Computed values

As measured, PbF2 (CaF2 type, Fm-3m) has a band gap of 5.0 eV (approximate). Calculations on PbF2 (P4/nmm) with TASK yield a computed lowest direct bandgap of 6.036 eV.

With rMS-RPBEl, we obtain for Na2MgH4 (I4/mmm) an E_f of -0.19 eV atom⁻¹.

With r2SCAN+D3(BJ), we obtain for C₈H₆N₂O₂S₄ (P1̄) a computed lowest direct bandgap of 1.363 eV.

Calculations on TiTaFeCo intermetallic (F4̄3m) with RPA@PBEsol (remark: doubtful: it includes the strain energy of another functional's geometry) yield an E_f of -0.21 eV atom⁻¹.

Calculations on La₃Si₂ (lanthanum silicide) (P4/mbm) with PET-OMat-S (machine-learned potential) yield a mean atomic volume of 28.0 Å³ per atom.

With DFT (r2SCAN), we obtain for Pd3Co4Ni (Pm) (remark: doubtful: it includes the strain energy of another functional's geometry) an E_f of 0.04 eV atom⁻¹.

With PET-OMat-S (machine-learned potential), we obtain for GdAG garnet (on the lattice of Gd3Ga5O12) a speed of sound (longitudinal, polycrystalline) of 6.509 km/s, a speed of sound (shear waves, polycrystal) of 3.927 km/s and a Debye temperature derived from elastic moduli of 560.8 K.

In the lab, Li2O (Fm-3m) shows a volume of 8.19 Å³/atom (diffraction). Calculations on lithium oxide (Li₂O) (P4₂/mnm) with rigid-ion Morse (force field) yield a mean atomic volume of 10.0 Å³ per atom.

Experimentally, Ti3Ag (P4/mmm) has a volume of 17.31 Å³/atom (diffraction). With DFT (r2SCAN), we obtain for Ti₃Ag intermetallic (Pm3̄m) a mean atomic volume of 17.0 Å³ per atom.

With B3LYP, we obtain for barium hexafluorostannate (BaSnF₆) (Fm3̄m) (+0.8% biaxial strain in the (111) plane) a computed band gap of 8.27 eV.

With DFT (r2SCAN), we obtain for Pb₂LaTaO₆ (lead lanthanum tantalum oxide) (R3̄) an E_f of -2.57 eV atom⁻¹.

With DFT (r2SCAN), we obtain for Pt₃AuPd₂Cu₆ intermetallic (I4mm) (+3% biaxial strain in the (100) plane) a mean atomic volume of 13.9 Å³ per atom.

Calculations on La2Ru2SnSi (P4mm) with hybrid DFT (HSE06) yield a mean atomic volume of 23.2 Å³ per atom.

With MACE-MPA-0 (machine-learned potential), we obtain for Ta₁₁Cr intermetallic (Cmmm) a mean atomic volume of 17.6 Å³ per atom.

With r2SCAN+rVV10, we obtain for LaAu intermetallic (P6₃/mmc) (on the lattice of LaPt) a mean density of states in a window of roughly ±0.2 eV centred on E_F of 1.192 states/eV per atom and a Fermi velocity averaged over the Fermi surface of 3.208 10⁵ m/s.

With r2SCAN+D3(BJ), we obtain for ordered ZrI₂.₅Cl₀.₅ (Amm2) an arithmetic mean of the Voigt and Reuss shear moduli of 7.42 GPa, a VRH Young's modulus of 18.32 GPa and a Poisson's ratio (Hill) of 0.235.

With PET-OMat-S (machine-learned potential), we obtain for Mn₅CoZn₄ intermetallic (P4/mmm) (remark: doubtful: it relaxed to a cell whose proportions differ from the given one's by over 8%; without LO-TO splitting) a highest phonon wavenumber at q = 0 (without LO–TO splitting) of 255 cm-1.

With DFT (PBEsol), we obtain for SrMgGa₄ intermetallic (P6̄m2) an E_f of -0.36 eV atom⁻¹.

Calculations on C7H4Br2O (P21/m) (+3% biaxial strain in the (010) plane, other dimensions held) with DD-RSH-CAM yield a computed lowest direct bandgap of 4.549 eV.

Calculations on IrCo₂AgAl₄ intermetallic (C2) with DFT (r2SCAN) yield a computed band gap of 0.00 eV.

Calculations on a sheet of chromium(III) oxychloride (CrOCl) (-1% uniaxial strain in its plane, at right angles to a shortest lattice vector) with PBEsol+U yield a magnetic moment of 1.00 μB per atom.

With hybrid DFT (HSE06), we obtain for ordered ZrIrSi₀.₇₅Ge₀.₂₅ (Pm) (-3% uniaxial strain along [100]) a computed band gap of 0.00 eV.

Experimentally, SnTiO3 (R-3) has a band gap of 1.82 eV (powder, diffuse reflectance). With DFT (r2SCAN), we obtain for SnTiO₃ (tin titanium oxide) (I4/m) a computed band gap of 1.51 eV.

Calculations on Mn₂CSb (P6₃/mmc) with DFT (r2SCAN) yield an E_f of 0.08 eV atom⁻¹.